Computed values

We ran PET-MAD-S 1.6 (machine-learned potential) on tetragonal intermetallic TaWPd₂ in P4mm, tetragonal and found that its volume is 15.9 Å³/atom.
We ran DFT (PBEsol) on cubic intermetallic Y₂PtPd in Fm3̄m, cubic and found that its volume is 20.6 Å³/atom.
When 3R-MoSe₂ is calculated with DFT-LDA, the volume is 19.3 Å³/atom.
We ran HSE06 hybrid DFT on rhombohedral cadmium iron silicide (Cd₂Fe₃Si) in R3̄m, rhombohedral (+1.6% biaxial strain parallel to (0001)) and found that its volume is 15.8 Å³/atom.
When CsCl-type RhIn in Pm3̄m, cubic (-2% biaxial strain parallel to (001)) is calculated with r2SCAN+rVV10, the volume is 16.4 Å³/atom. When unstrained RhIn (Pm-3m) is measured, the volume is 16.32 Å³/atom (diffraction).
When Si4C3Ge in P-43m is calculated with MS2, the volume is 12.7 Å³/atom.
We ran DFT-LDA on rhombohedral ordered Ga₀.₅Al₀.₅As in R3̄m, rhombohedral and found that its volume is 18.1 Å³/atom.
When TiFeO3 in Amm2 is calculated with mBEEF, the volume is 11.8 Å³/atom. Measurements on TiFeO3 (R-3) find a volume of 10.53 Å³/atom (diffraction).
We ran SOGGA on Sc2AuGa3 in P3m1 and found that its volume is 17.7 Å³/atom.
When Cu2AlGaTe4 in I-4 is calculated with DFT (PBEsol), the volume is 26.9 Å³/atom.
When cubic calcium vanadium oxide (Ca₂VO₄) in Fd3̄m, cubic is calculated with SOGGA, the volume is 13.0 Å³/atom.
We ran HSE06 hybrid DFT on rhombohedral Al1 As3 Ga3 P1 in R3m, rhombohedral (+1.2% biaxial strain parallel to (112̄0)) and found that its volume is 22.7 Å³/atom.
We ran SevenNet-0 (machine-learned potential) on rhombohedral Al1 Bi1 La1 O6 Ru1 in R3, rhombohedral (at a pressure of 6 GPa) and found that its volume is 11.6 Å³/atom.
When triclinic Ga1 Ge1 Na1 S3 Se1 in P1, triclinic is calculated with B3LYP, the volume is 26.8 Å³/atom.
We ran B1WC on CaCdAsH in P63mc and found that its volume is 19.6 Å³/atom.
We ran PBEsol+D3(BJ) on GaAlB2P4 in Amm2 (-3% biaxial strain in the (001) plane) and found that its volume is 14.7 Å³/atom.